Computed values

crystal  symmetry  system  expt.  method  remark  result
CuMg3O4  R-3m, #166  -  -  SevenNet-0 (machine-learned potential)  -  lowest optical phonon at the zone centre (negative if imaginary) -93.74 cm⁻¹
Sc4Bi3Se  Cmmm, #65  pressure: 3 GPa  -  r²SCAN  -  lattice constant a 8.234 Å; lattice constant b 11.61 Å; lattice constant c 4.099 Å; density 7.505 g/cm³; mean distance to the nearest neighbour 2.867 Å; shortest distance from Sc to its first shell of neighbours 2.826 Å
Ti3VCo4  P4/mmm, #123  -  -  PBEsol  -  density of states within about 0.2 eV of the Fermi level 1.110 states/eV per atom; spin polarisation near the Fermi level 28.48 %; largest spin moment on one atom 1.054 μB
GaAl2P3  Cc  +1% uniaxial strain along [100]  -  PBEsol  -  hole mass (harmonic mean over directions) 0.310 m_e; energy relative to the unstrained cell 0.778 meV/atom; uniaxial stress, positive in tension 1.269 GPa
Cd2Zn2S3Se  R3m, #160  -  -  HSE06  -  theoretical band gap 2.20 eV
EuMgAl3  I-4m2, #119  -  -  HSE06  without LO-TO splitting  highest zone-center phonon frequency 371 cm-1
PbHgS2  P3m1, #156  -  -  PET-OMat-S (machine-learned potential)  -  bulk modulus 43 GPa
Cu9InSn2  P-6m2  -  -  r²SCAN  -  density of states within about 0.4 eV of the Fermi level 0.333 states/eV per atom
Hf2AlN  R3m, #160  lattice fixed to that of Hf2InN  -  r²SCAN  -  density of states within about 0.2 eV of the Fermi level 0.345 states/eV per atom; mean Fermi velocity 5.337 10⁵ m/s
C4H8N2O3  P2_1, #4  pressure: 3 GPa  C4H8N2O3 (P21) at ambient pressure: volume = 8.03 Å³/atom (90 K, diffraction)  HSE06+D3  -  volume 7.2 Å³/atom
ZrVGe  I4/mmm, #139  -  -  BEEF-vdW  -  density of states within about 0.2 eV of the Fermi level 0.585 states/eV per atom
Zr12AlGaO2  R-3, #148  (0001) plane strained biaxially by +1.5%, remaining dimensions unchanged  -  SevenNet-l3i5 (machine-learned potential)  -  energy relative to the unstrained cell 6.690 meV/atom; mean in-plane stress, positive in tension 3.439 GPa
Mg4Sc5Ni  P4/mmm  +2% uniaxial strain along [001]  -  vdW-DF-C09  -  density of states within about 0.2 eV of the Fermi level 1.019 states/eV per atom; energy relative to the unstrained cell 1.148 meV/atom; uniaxial stress, positive in tension 0.814 GPa
C4H5IN2O  P-1, #2  pressure: 4 GPa  -  rVV10  doubtful: the cell isn't fully relaxed  theoretical band gap 3.08 eV
rock-salt scandium monoselenide  -  (111)-plane biaxial strain: -1.5%  unstrained ScSe (Fm-3m): volume = 20.09 Å³/atom (diffraction)  WC  -  volume 19.5 Å³/atom
V2Ni3  I4/mmm  -  -  PBEsol  -  formation energy -0.18 eV/atom
Fe4Co3Ni  Pmmm, #47  -  -  PBEsol+DMFT  -  theoretical band gap 0.00 eV
GaAl6NSb6  Cm, #8  -  -  r²SCAN  -  mean distance from the Sb site to its 4 nearest neighbours 2.658 Å
NiWO4  P2/c  +1.5% uniaxial strain along [010]  -  WC  -  net magnetic moment 0.33 μB/atom
FeCo3  Pmmn, #59  -  -  PET-OMat-S (machine-learned potential)  -  elastic Debye temperature 426.9 K
Zn4N  Pm-3m, #221  -  -  PBEsol  -  formation energy 0.36 eV/atom
Au7Ni  I4/mmm, #139  -  -  LDA  -  density of states within about 0.2 eV of the Fermi level 0.431 states/eV per atom
Zr2PdNiSi4  Pm, #6  -  -  PET-OMat-S (machine-learned potential)  without LO-TO splitting  highest zone-center phonon frequency 355 cm-1
rock-salt hafnium(III) nitride  -  -  bulk modulus = 306 GPa (rock salt)  PBEsol  -  bulk modulus 292 GPa
Ti4Co3IrAs4  P-43m, #215  -  -  HSE06  -  lattice constant a 5.624 Å; density 8.032 g/cm³; mean distance to the nearest neighbour 2.419 Å
UCo5Si3  P4/mmm, #123  (001) plane strained biaxially by +2.25%, remaining dimensions unchanged  -  AM05  doubtful: a control may not isolate what it is meant to, or may not be quite as described  net magnetic moment 0.65 μB/atom
W2TaSe4Te2  P3m1  on the lattice of W2VSe4Te2  -  LDA  -  density of states within about 0.2 eV of the Fermi level 0.542 states/eV per atom
CuHg2GaTe4  I-42m, #121  -  -  TM  doubtful: it includes the strain energy of another functional's geometry  formation energy -0.11 eV/atom
Os2Ni9As  P4/mmm, #123  -  -  PET-OMat-S (machine-learned potential)  -  bulk modulus 209 GPa
CaScAl6  P4/mmm  -  -  PET-OMat-S (machine-learned potential)  -  volume 18.5 Å³/atom
Sn4NO  I41md  -  -  r²SCAN  -  density of states within about 0.4 eV of the Fermi level 0.359 states/eV per atom
Fe2Cr3O12  P21/c  -  -  HSE06  not the ground state  largest spin moment on one atom 4.161 μB